BeMg3SeTeS2 (No. 8), +1.6% uniaxial deformation along [010]
functional: DFT-PBEsol
volume per atom: 23.5 Å³ per atom

Pd7Zn (No. 225)
functional: DFT-HSE06
volume per atom: 14.7 Å³ per atom

ordered Mg0.2Cd0.2Hg0.6S (No. 160), (10-10) in-plane biaxial strain of -1.5%
functional: DFT-PBEsol
volume per atom: 24.3 Å³ per atom

PdRh2 (No. 71)
functional: SCAN+rVV10
volume per atom: 13.8 Å³ per atom

MgAl2O4 spinel (Fd-3m), -1.2% uniaxial strain along [111]
functional: DFT (LDA)
volume per atom: 9.2 Å³ per atom
experiment: unstrained MgAl2O4 (Fd-3m): volume = 9.45 Å³/atom (diffraction)

ordered Cd0.25Hg0.5Zn0.25Te (No. 38)
functional: MACE-MPA-0 (machine-learned potential)
volume per atom: 35.1 Å³ per atom

ordered Cs0.5Rb0.25K0.25Cl (No. 10)
functional: PBEsol+D3(BJ)
volume per atom: 35.0 Å³ per atom

ordered Hg0.8Cd0.2S0.6Se0.4 (No. 107)
functional: vdW-DF-cx
volume per atom: 21.2 Å³ per atom

Sc3Te2S2 (C2/m)
functional: DFT-r2SCAN
volume per atom: 23.8 Å³ per atom

Mo4CuAl3 (No. 156)
functional: SevenNet-l3i5 (machine-learned potential)
volume per atom: 15.7 Å³ per atom

LaGaO2S (No. 99)
functional: rVV10
volume per atom: 17.5 Å³ per atom

Sc3ZnAl2 (No. 123)
functional: optPBE-vdW
volume per atom: 19.2 Å³ per atom

Sr2Co2GaGe (No. 99)
functional: DFT-PBEsol
volume per atom: 21.9 Å³ per atom

15R-ZnS (R3m), +3.6% uniaxial strain along [11-20]
functional: MACE-MPA-0 (machine-learned potential)
volume per atom: 20.5 Å³ per atom
experiment: unstrained ZnS (15-layer polytype, R3m): volume = 19.85 Å³/atom (diffraction)

CaRh2GaGe (No. 107)
functional: DFT (LDA)
volume per atom: 17.3 Å³ per atom

MgZnO2 (P-4m2), -2% biaxial strain in the (001) plane
functional: PET-OMat-S (machine-learned potential)
volume per atom: 12.2 Å³ per atom

Ti4IrRh (P4/mmm)
functional: HISS
volume per atom: 15.0 Å³ per atom

ordered Hf0.75Zr0.25N (No. 65)
functional: DFT-PBEsol
volume per atom: 11.5 Å³ per atom

LaMn2AlGaGe (P4mm)
functional: DFT-r2SCAN
remark: doubtful: it relaxed to a cell whose proportions differ from the given one's by over 8%
volume per atom: 20.3 Å³ per atom

BiCuO4 (Cmmm), -1% biaxial strain in the (001) plane
functional: DFT-r2SCAN
volume per atom: 11.5 Å³ per atom

TiCrNiAl (F-43m), +2.4% uniaxial strain along [001]
functional: AM05
volume per atom: 12.8 Å³ per atom

ordered Sc0.5Ga0.25Al0.25N (No. 123), P = 5 GPa
functional: PET-MAD-S 1.6 (machine-learned potential)
volume per atom: 10.0 Å³ per atom

Mg2ZnHg3Se3Te3 (No. 8)
functional: DFT-PBEsol
volume per atom: 29.7 Å³ per atom

ordered NaCaAs0.75P0.25 (No. 215)
functional: DFT-r2SCAN
volume per atom: 27.1 Å³ per atom